Simulation summary

compound; symmetry; system; theory; remark; average volume per atom [Å^3/atom]; expt.
Mg3Hg2S4Se; I-4m2; -; r2SCAN; -; 24.6; -
La2InO2; I4/mmm, no. 139; +0.8% biaxial strain parallel to (001); HSEsol; -; 24.1; -
InGa3Al2N6; C222, no. 21; -2% biaxial strain parallel to (001); r2SCAN; -; 11.5; -
CrIr3; Pm-3m, no. 221; +0.75% axial strain in the [111] direction; OFR2; -; 13.6; -
C2H3AuClN; P21/m; at 0.5 GPa; r²SCAN+D3(BJ)+SOC; -; 13.2; -
PtSeBr; C2/m; -; rev-vdW-DF2; doubtful: it relaxed to a cell whose proportions differ from the given one's by over 8%; 25.2; -
Ta5W2; I4/mmm, no. 139; -; PET-OMat-S (machine-learned potential); -; 17.6; -
C12H12N2Te2; P-1, no. 2; pressure: 3 GPa; HSE06+D3; -; 9.8; -
C3S8; P-1; at 4.5 GPa; LDA; -; 15.9; C3S8 (P-1) at ambient pressure: volume 20.98 Å³/atom (diffraction)
ZrSn2S4Se2; Cm; -; PET-OMat-S+D3(BJ) (machine-learned potential); -; 23.5; -
Ti3AuIn2; P4/mmm, no. 123; -3% biaxial strain parallel to (001); rMS-RPBEl; -; 17.8; -
Sr4Bi2S; I4/mmm, no. 139; -; MACE-MPA-0 (machine-learned potential); -; 38.5; -
VPd5; Cmmm, no. 65; -2.4% biaxial strain parallel to (100); PBEsol; -; 13.9; -
Cu4HfZrSe6; Pm; -1.6% uniaxial strain along [010]; r²SCAN+D3(BJ); -; 21.2; -
Cs2HfO3; P21/c; -; MACE-MPA-0 (machine-learned potential); -; 26.9; -
Na2ZrSeO6; R-3, no. 148; -; MS1; doubtful: the cell isn't fully relaxed; 11.2; -